First-principles data

DFT (PBEsol) run on tetragonal BePbSb2 (I-42d, No. 122), -1% biaxial strain in the (100) plane finished: density of states within about 0.2 eV of the Fermi level = 0.151 states/eV per atom, energy relative to the unstrained cell = 1.206 meV/atom, mean in-plane stress, positive in tension = -0.681 GPa
DFT (PBEsol) run on monoclinic Ge6HfTaTi (P2, No. 3), at 1.5 GPa finished: lowest optical phonon at the zone centre (negative if imaginary) = 82.69 cm⁻¹
GW (G₀W₀@r2SCAN) run on trigonal HfSSe7Zr3 (P3m1, No. 156) finished: theoretical band gap = 1.17 eV
DFT (r2SCAN) run on tetragonal Au4Zn (I4/mmm, No. 139) finished: volume = 16.8 Å³/atom
rSCAN run on Cu (Fm-3m), +5.4% shear strain between [001] and [110] finished: density of states within about 0.2 eV of the Fermi level = 0.282 states/eV per atom, mean Fermi velocity = 11.56 10⁵ m/s, shear stress = 4.862 GPa
BLYP+D3(BJ) run on monoclinic Al2SSe (P2/m, No. 10) finished: static dielectric constant = 8.1
hybrid DFT (HSE06) run on tetragonal AgAu4Mg2 (I4/mmm, No. 139) finished: lowest optical phonon at the zone centre (negative if imaginary) = 41.50 cm⁻¹
HSE12 run on orthorhombic Ba2HfO4 (Pbam, No. 55) finished: volume = 16.7 Å³/atom
GW (G₀W₀@r2SCAN) run on trigonal BrCl3Sb4Se4 (P3m1, No. 156), -2.4% uniaxial strain along [1-100] finished: theoretical band gap = 1.63 eV
HISS run on B1 cadmium(II) oxide, -0.8% biaxial strain in the (001) plane finished: theoretical smallest direct gap = 3.422 eV, energy relative to the unstrained cell = 1.159 meV/atom, mean in-plane stress, positive in tension = -1.846 GPa [observed: CdO (Fm-3m): smallest direct gap = 2.29 eV (polycrystal, Burstein-shifted, degenerate n-type, 0.9-1.6e20 electrons per cm3, photocurrent quantum-yield spectra)]
DFT (LDA) run on monoclinic Ni4S3Te (Pm, No. 6), +0.75% uniaxial strain along [100] finished: density of states within about 0.2 eV of the Fermi level = 0.728 states/eV per atom
DFT (r2SCAN) run on triclinic La2LiS8Y3 (P1, No. 1) finished: density = 4.373 g/cm³, mean distance to the nearest neighbour = 2.733 Å, lattice constant a = 7.250 Å, lattice constant b = 7.352 Å, lattice constant c = 7.388 Å, mean distance from La to its 8 nearest neighbours = 2.978 Å
hybrid DFT (HSE06) run on BaAg2As2 (I4/mmm) finished: density of states within about 0.2 eV of the Fermi level = 0.238 states/eV per atom
HSE06+D3(BJ) run on t-selenium, -0.8% biaxial strain in the (11-20) plane finished: theoretical band gap = 1.68 eV [observed: unstrained Se (hexagonal selenium, P3121): band gap = 1.8 eV (quoted experimental value)]
DFT (PBEsol) run on rhombohedral As3Ga4Sb (R3m, No. 160) finished: lowest optical phonon at the zone centre (negative if imaginary) = 40.30 cm⁻¹
hybrid DFT (HSE06) run on monoclinic Pt2RhSi (C2/m, No. 12) finished: density of states within about 0.2 eV of the Fermi level = 0.521 states/eV per atom
PET-OMat-S (machine-learned potential) run on trigonal Al2CuTi3 (P3m1, No. 156) finished: elastic constant C44 = 38.03 GPa, Poisson's ratio (Hill average) = 0.358
DFT (PBEsol) run on orthorhombic SSc3 (Cmcm, No. 63) finished: volume = 19.3 Å³/atom
DFT (r2SCAN) run on orthorhombic Au3CuNb4V2 (Amm2, No. 38) finished: volume = 16.3 Å³/atom
DFT (r2SCAN) run on Co3PdSi4 (R3) finished: resistivity from phonons at 300 K (in the basal plane) = 33.92 μΩ cm, resistivity from phonons at 300 K (along c) = 46.46 μΩ cm, electron-phonon coupling constant λ = 0.355, electrons' mean free path at 300 K = 4.782 nm
DFT (r2SCAN) run on trigonal CGe3SnTi3 (P3m1, No. 156) (remark: without LO-TO splitting) finished: highest zone-center phonon = 720 cm-1
DD-r2SCANH run on rhombohedral AsKTe2 (R3m, No. 160) finished: theoretical smallest direct gap = 1.587 eV
DFT (PBEsol) run on orthorhombic TiZr3 (Pmm2, No. 25) finished: volume = 21.1 Å³/atom
DFT (LDA) run on Ca2La4Ge2ON (I4/mmm) (remark: doubtful: it includes the strain energy of another functional's geometry) finished: formation energy = -1.34 eV/atom